First-principles data

hcp tantalum (space group P63/mmc) / DFT (PBE) / V/N: 18.7 Å³/atom; vs measured: Ta (P-421m): volume 18.44 Å³/atom (295 K, diffraction)
CrB-type scandium monosilicide / r2SCAN meta-GGA / V/N: 18.1 Å³/atom
GeScSbSe4 (space group I-4m2), -2.4% [001] uniaxial strain / PET-OMat-S (machine-learned potential) / V/N: 24.8 Å³/atom
manganese diboride (space group P6/mmm) / MACE-MPA-0 (machine-learned potential) (remark: not the ground state) / V/N: 7.1 Å³/atom; vs measured: volume 7.93 Å³/atom (diffraction)
LiMgIn2 (space group F-43m), pressure: 1.5 GPa / optB88-vdW / V/N: 22.5 Å³/atom
Pt3ZnO6 (space group Cmmm), +1% [100] uniaxial strain / PET-OMat-S (machine-learned potential) / V/N: 11.6 Å³/atom
MgCdGa2Al2O8 (space group Imm2) / CHGNet 0.3.0 (machine-learned potential) / V/N: 10.9 Å³/atom
ordered Ge0.5Sn0.5O2 (space group Cmmm) / PET-MAD-S 1.6 (machine-learned potential) / V/N: 10.7 Å³/atom
NbSiC2 (space group P3m1), P3m1 ordering, 38% unlike pairs / DFT (PBEsol) / V/N: 12.1 Å³/atom
ThAu2Al2 (space group P4/nmm), biaxial ε∥ = -0.75%, (110) plane / PET-OMat-S (machine-learned potential) / V/N: 20.2 Å³/atom
hexagonal close-packed magnesium / DFT-LDA / V/N: 21.6 Å³/atom; vs measured: volume 23.24 Å³/atom (diffraction)
CuTlC2O6 (space group R-3) / DFT (PBE) / V/N: 11.7 Å³/atom
Ba2SrPbHf4O12 (space group I4/mmm), -0.8% [100] uniaxial strain / PET-OMat-S (machine-learned potential) / V/N: 14.5 Å³/atom
ordered In0.5Al0.5P (space group P-4m2) / PET-MAD-S 1.6 (machine-learned potential) / V/N: 23.0 Å³/atom
CuAgBr2 (space group R3m) / PET-OMat-S (machine-learned potential) / V/N: 26.8 Å³/atom
Fe2Co3Ni3 (space group P4mm), -2.25% uniaxial strain along [110] / MEAM (force field) / V/N: 11.1 Å³/atom
Ag2InScO4 (space group P-3m1) / DFT (PBEsol) / V/N: 14.1 Å³/atom
hexagonal manganese telluride, biaxial ε∥ = +2.4%, (0001) plane / DFT-LDA / V/N: 18.8 Å³/atom; vs measured: unstrained MnTe (P63/mmc): volume 25.20 Å³/atom (diffraction)
α-sodium aluminate, biaxial ε∥ = +1.2%, (0001) plane / PBE+D3 / V/N: 9.7 Å³/atom
VCo2NiSi2 (space group P21/m) / DFT (PBEsol) / V/N: 11.2 Å³/atom
rock-salt SrO (space group Fm-3m) / PBE+D3(BJ) / V/N: 17.2 Å³/atom; vs measured: volume 17.18 Å³/atom (diffraction)
Zr2MoRu3Si3 (space group Amm2), -2% [100] uniaxial strain / r2SCAN meta-GGA / V/N: 15.1 Å³/atom
CuNiAl (space group Pmmm) / DFT (PBE) / V/N: 14.5 Å³/atom
3R-niobium disulfide / PBE+D3(BJ) / V/N: 18.5 Å³/atom
NaLiNb2Se6 (space group R32) / DFT (PBE) / V/N: 23.6 Å³/atom
CuS (space group P42/mmc) / PET-MAD-S 1.6 (machine-learned potential) / V/N: 17.7 Å³/atom; vs measured: CuS (P63/mmc): volume 16.82 Å³/atom (55 K, diffraction)
Ga2AlSbAs2 (space group Imm2) / DFT (PBE) / V/N: 25.8 Å³/atom
GeNiSi (space group F-43m) / DFT (PBE) / V/N: 14.7 Å³/atom
ordered Cd0.1Zn0.9 (space group Amm2), pressure: 10 GPa / DFT (PBEsol) / V/N: 13.4 Å³/atom
argutite (germanium dioxide), pressure: 3 GPa / TPSS / V/N: 9.6 Å³/atom; vs measured: GeO2 (P42/mnm) at ambient pressure: volume 9.21 Å³/atom (diffraction)
strontium aluminum tantalate (space group P4/mmm) / DFT (PBEsol) / V/N: 12.0 Å³/atom
rock-salt YTe (space group Fm-3m) / r2SCAN meta-GGA / V/N: 29.2 Å³/atom; vs measured: volume 28.30 Å³/atom (diffraction)